{"compound": "monoclinic Zn3Fe2SiS8", "space_group": "Pc, no. 7", "method": "r2SCAN", "cell volume per atom [Å^3/atom]": 20.5}
{"compound": "orthorhombic Ti2Ni3Bi3", "space_group": "Fddd, no. 70", "method": "r²SCAN+rVV10", "cell volume per atom [Å^3/atom]": 19.3}
{"compound": "trigonal LaGaTeO6", "space_group": "P-31c, no. 163", "method": "r2SCAN", "cell volume per atom [Å^3/atom]": 13.4}
{"compound": "hexagonal KOsBeH7", "space_group": "P63mc, no. 186", "method": "r2SCAN", "cell volume per atom [Å^3/atom]": 11.2}
{"compound": "tetragonal Ca4MgPtSi2", "space_group": "I4/mcm, no. 140", "method": "r2SCAN", "cell volume per atom [Å^3/atom]": 23.4}
{"compound": "trigonal ZnGa2ZrN4", "space_group": "P3m1, no. 156", "system": "nonmagnetic calculation", "method": "r2SCAN", "cell volume per atom [Å^3/atom]": 11.8}
{"compound": "trigonal Cu5FeSc2Ga3AlO13", "space_group": "P3m1, no. 156", "method": "r²SCAN+U", "cell volume per atom [Å^3/atom]": 11.4}
{"compound": "orthorhombic AgAu6Cd2In", "space_group": "Pmmm, no. 47", "system": "nonmagnetic calculation", "method": "r²SCAN+rVV10", "cell volume per atom [Å^3/atom]": 18.0}
{"compound": "monoclinic Cd7CoCr22S40", "space_group": "Cm, no. 8", "method": "r2SCAN", "cell volume per atom [Å^3/atom]": 18.9}
{"compound": "orthorhombic La4Zn5P", "space_group": "Pmmn, no. 59", "method": "r2SCAN", "cell volume per atom [Å^3/atom]": 25.2}
{"compound": "trigonal Cu3AsP", "space_group": "P-3m1, no. 164", "method": "r²SCAN+rVV10", "cell volume per atom [Å^3/atom]": 15.1}
{"compound": "trigonal CuSe", "space_group": "P-3m1, no. 164", "method": "r²SCAN+rVV10", "cell volume per atom [Å^3/atom]": 19.4, "experiment": "CuSe (P63/mmc): volume 19.31 Å³/atom (diffraction)"}
{"compound": "trigonal Ag2PtMoTe6", "space_group": "P3, no. 143", "method": "r²SCAN+rVV10", "cell volume per atom [Å^3/atom]": 25.8}
{"compound": "orthorhombic Ti6MnGe", "space_group": "Pmna, no. 53", "method": "r2SCAN", "cell volume per atom [Å^3/atom]": 16.2}
{"compound": "monoclinic Cu2Ge3O8", "space_group": "C2/m, no. 12", "method": "HSE06", "cell volume per atom [Å^3/atom]": 10.3}
{"compound": "monoclinic LaNb3Ga2B4", "space_group": "P2/c, no. 13", "method": "r2SCAN", "cell volume per atom [Å^3/atom]": 14.8}